Computed values

## LiAgTa2O6 (lithium silver tantalum oxide) in R32, rhombohedral
PBEsol results
formation energy from the elements: -2.4 eV atom⁻¹

## Si3Ge2Sn in Imm2, orthorhombic, -2.4% uniaxial strain along [100]
PBE results
energy difference ΔE with respect to the unstrained lattice: 5.387 meV atom⁻¹
uniaxial stress (+ tensile, − compressive): -3.037 GPa

## ordered Sn0.5Ge0.5Te in Pmn21, orthorhombic
rev-vdW-DF2 results
volume: 30 Å³ per atom

## ordered In0.125Ga0.875Se in P3m1, trigonal
r2SCAN+D3(BJ) results
formation energy from the elements: -0.7 eV atom⁻¹

## YScN2 (yttrium scandium nitride) in P2/m, monoclinic
WC results
remark: doubtful: it includes the strain energy of another functional's geometry
energy per atom referenced to the C2/m atomic arrangement: 27.86 meV atom⁻¹

## ordered HfS0.5Se0.75Te0.75 in P3m1, trigonal
vdW-DF-cx results
formation energy from the elements: -1.3 eV atom⁻¹

## Pb3F5I in Cmc21, orthorhombic
HSE06 results
calculated band gap: 4.1 eV

## Li7NbO6 (lithium niobium oxide) in R3, rhombohedral
PBEsol results
formation energy from the elements: -2.2 eV atom⁻¹

## SrMgSe2 (strontium magnesium selenide) in P4/mmm, tetragonal
r2SCAN+rVV10 results
formation energy from the elements: -1.8 eV atom⁻¹

## VNbO4 in Pmma, spins alternating (010) planes
r2SCAN+rVV10 results
remark: doubtful: it includes the strain energy of another functional's geometry
energy difference E − E_FM (reference initialized as FM): 222.5 meV per V atom

## ordered Mg0.5Zn0.5Se in R3m, rhombohedral
HSE06@PBE results
calculated minimum vertical band gap: 2.473 eV

## C15 LuRh2
LDA results
DOS near E_F (about ±0.2 eV): 0.583 states/eV per atom

## Al2GeSiO7 in Cm, monoclinic, -0.75% biaxial strain in the (001) plane
PBEsol results
unit-cell parameter a: 6.304 Å
b-axis length: 7.779 Å
lattice constant c: 4.946 Å
crystallographic density D_x: 3.869 g/cc
average nearest-neighbor distance ⟨d_NN⟩: 1.704 Å
shortest Si nearest-neighbour distance: 1.592 Å

## Al3PAs2 in P3m1
AM05 results
formation energy from the elements: -0.5 eV atom⁻¹

## Li2TaSbO6 in R3, rhombohedral, +4.5% shear strain between [0001] and [11-20]
MACE-MPA-0 (machine-learned potential) results
energy difference ΔE with respect to the unstrained lattice: 7.501 meV atom⁻¹
shearing stress: 4.928 GPa

## TaSbO5 in Cmmm, orthorhombic, at 5 GPa
PBE results
volume: 18 Å³ per atom

## Mo2S3Se in P3m1
r2SCAN results
remark: doubtful: it includes the strain energy of another functional's geometry
formation energy from the elements: -0.9 eV atom⁻¹

## Hf3TiN4 in Pm-3m
PBEsol results
Hill-averaged Poisson ratio: 0.244
aggregate compressional wave velocity V_P: 6.609 km/s
transverse elastic wave velocity in the polycrystal: 3.845 km/s
elastic Debye temperature θ_D: 572.6 K

## rock-salt TiN in Fm-3m, -3% uniaxial strain along [001]
LDA results
volume: 9 Å³ per atom
lab value: unstrained TiN (Fm-3m): volume 9.49 Å³/atom (diffraction)

## NbPtS2Se2 in P-6m2, hexagonal
PBEsol results
DOS near E_F (about ±0.2 eV): 0.674 states/eV per atom

## ordered Si0.125Ge0.875 in Pmm2, orthorhombic, +2.25% shear strain between [100] and [010]
Tersoff (force field) results
softest optical mode frequency at q = 0 (negative if unstable): 109.2 cm^-1

## Bi2MnAlO6 in P4/mmm
PET-OMat-S (machine-learned potential) results
remark: without LO-TO splitting
highest Γ-point phonon frequency: 678 cm^-1

## BN, atomically thin sheet, +2.4% biaxial strain in its plane
Tersoff (force field) results
remark: without LO-TO splitting
highest Γ-point phonon frequency: 1520 cm^-1

## TaBSi2 in P3m1, trigonal, on the lattice of TaBGe2
LDA results
calculated band gap: 0.0 eV

## ZrNbGe2 in Immm
MACE-MPA-0 (machine-learned potential) results
modulus of rigidity (Hill average): 43.48 GPa
Hill-averaged Young's modulus: 118.9 GPa
ω_max(Γ) of the simulation cell: 245.2 cm^-1

## SnS2 (tin sulfide), atomically thin sheet, +3% biaxial strain in its plane
HSE06@PBE results
valence band maximum below the vacuum level: 7.5 eV

## ordered PdSe0.5Te0.5, atomically thin sheet
LDA results
remark: doubtful
WF: 4.8 eV

## LiVF3 (lithium vanadium fluoride) in R-3, rhombohedral, -4.5% biaxial strain in the (0001) plane
PBEsol results
remark: doubtful
energy difference ΔE with respect to the unstrained lattice: 12.77 meV atom⁻¹

## Pt2Si (platinum silicide) in Pnma, orthorhombic, on the lattice of Ni2Si
WC results
DOS near E_F (about ±0.4 eV): 0.268 states/eV per atom

## In2AlP2As in P3m1, trigonal
PBE results
softest optical mode frequency at q = 0 (negative if unstable): 45.62 cm^-1

## CdZnSeTe in P3m1, +1.6% uniaxial strain along [11-20]
SevenNet-0 (machine-learned potential) results
softest optical mode frequency at q = 0 (negative if unstable): 40.15 cm^-1

## ordered GaP0.2As0.8 in I-4m2, tetragonal
AM05 results
calculated minimum vertical band gap: 0.862 eV
lab value: GaP0.2As0.8 (alloy, F-43m): band gap 1.67 eV (polycrystal, 1e+17 carriers per cm³, 300 K, direct, electroreflectance)